DFT results

[r2SCAN] KFe2Se3 (potassium iron selenide) (Cmcm): density of electronic states g(E) within roughly 0.4 eV on either side of the Fermi level = 0.496 states/eV per atom, spin polarization ratio near the Fermi energy = 44.17 %, maximum atom-resolved spin moment = 2.334 Bohr magnetons [expt.: ordered moment 2.1 μB (for Fe, 5 K, neutron powder diffraction)]
[rev-vdW-DF2] BaRh2Zn intermetallic (R3m): calculated band gap = 0.0 eV
[rev-vdW-DF2] ScPd4Ga2Al intermetallic (R-3m), (10-10) slab, 5.1 Å thin film (remark: doubtful: it includes the strain energy of another functional's geometry): γ_surf = 1.3 J/m²
[LDA] SrAuZnSi2 (strontium gold zinc silicide) (I-4m2), neutral V_{Sr}, 25 atoms per supercell, pure elements as reference (remark: doubtful: it includes the strain energy of another functional's geometry): formation energy = 4.4 eV
[HSE06] Ba2TaS2Se2 (I4/mmm) (remark: doubtful: it includes the strain energy of another functional's geometry): formation energy from the elements = -1.8 eV/atom
[PBEsol] SrSeO4 (Cmcm): formation energy from the elements = -1.8 eV/atom [expt.: SrSeO4 (P21/c): formation enthalpy -1143 kJ/mol (298 K)]
[HSE06] TaO (tantalum oxide) (Pm-3m): density of electronic states g(E) within roughly 0.4 eV on either side of the Fermi level = 0.199 states/eV per atom
[r2SCAN] ScIn2S4 (scandium indium sulfide) (Imma), neutral V_{S} (next to 2 In and 2 Sc), 28 atoms per supercell: density of electronic states g(E) within roughly 0.4 eV on either side of the Fermi level = 0.307 states/eV per atom